## W2Ru2GeSi7 (P4mm)
DFT (PBEsol) results
remark: without LO-TO splitting
highest Γ-point phonon frequency: 436 1/cm

## Cd3MgO4 (Pmmm)
optB88-vdW results
DOS within ~0.2 eV of E_F: 0.062 states/eV per atom

## NaAgCdGeSe4 (I-4)
HSE06 hybrid DFT results
calculated minimum vertical band gap: 1.837 eV

## CoPdAgIn (Pmmm), on the lattice of PtPdAgIn
rMS-RPBEl results
magnetic moment: 0.44 μB/atom

## Ba2PbS3 (P-3m1)
r²SCAN+SOC results
average volume per atom: 30.9 Å³ per atom

## La2Co2AlSi (P4mm)
r2SCAN meta-GGA results
average volume per atom: 20.7 Å³ per atom

## Hf2ZrSe2Te4 (P3m1), -1.6% uniaxial strain along [11-20]
HSE06+D3(BJ) results
average volume per atom: 26.4 Å³ per atom

## zinc-blende SiGe
PET-OMAD-S (machine-learned potential) results
remark: without LO-TO splitting
highest Γ-point phonon frequency: 403 1/cm
experiment: Si0.5Ge0.5 (diamond-type random alloy, Fd-3m): highest zone-centre phonon = 490 cm⁻¹ (film, 300 K, Raman scattering)

## Nb2MoAlC2 (P6_3mc)
r2SCAN meta-GGA results
intrinsic resistivity at 300 K: 65.8 μΩ·cm

## BaPdCuGa (R3m)
rev-vdW-DF2 results
average volume per atom: 23.7 Å³ per atom

## Lu2Ga (I4/mmm)
AM05 results
average volume per atom: 23.0 Å³ per atom

## Cs2TeCl4I2 (I4/m)
SevenNet-0+D3(BJ) (machine-learned potential) results
remark: doubtful: it relaxed to a cell whose proportions differ from the given one's by over 8%
lowest zone-centre optic mode frequency (negative when imaginary): 12.97 1/cm